Calculated properties

Compound & Symmetry & Method & Remark & Result & measured \\
\hline
NaMoN$_2$ (sodium molybdenum nitride) & P6$_3$/mmc, hexagonal & PBE & - & net spin moment 0.00 μB per atom & - \\
ReTcZn intermetallic & P-3m1, trigonal & PBEsol with the coupling to phonons & - & electronic heat capacity coefficient γ$_{el}$ 6.67 mJ/(mol K²) & - \\
Ga$_5$As$_2$PS$_3$ & Pmm2, orthorhombic & r²SCAN & - & electronic part of the relative permittivity (ε$_{el}$) 7.62; frequency of the softest optical mode at the Brillouin-zone center 54 cm⁻¹; highest Γ-point phonon frequency including LO–TO splitting 435 cm⁻¹ & - \\
TmZn5 & P6/mmm & r2SCAN, Reuss's bound at 300 K & - & r2SCAN Reuss-averaged bulk modulus at 300 K 88.3 GPa & - \\
PbZrS$_3$ (lead zirconium sulfide) & Pnma, orthorhombic & PBEsol & - & atomic volume 23.2 Å³ per atom & volume = 23.63 Å³/atom (diffraction) \\
Ta$_2$Mn$_3$OsC (tantalum manganese osmium carbide) & P4/mmm, tetragonal & r²SCAN & - & enthalpy of formation 0.19 eV/atom & - \\
Ti2AlC MAX phase & P63/mmc & r²SCAN & - & room-temperature resistivity 11.2 μΩ cm & resistivity = 23 μΩ cm (300 K) \\
Ba(SeCN)$_2$ & C2/c, monoclinic & r2SCAN+rVV10 & without LO-TO splitting & highest-frequency Γ mode without LO–TO splitting 2091 cm⁻¹ & - \\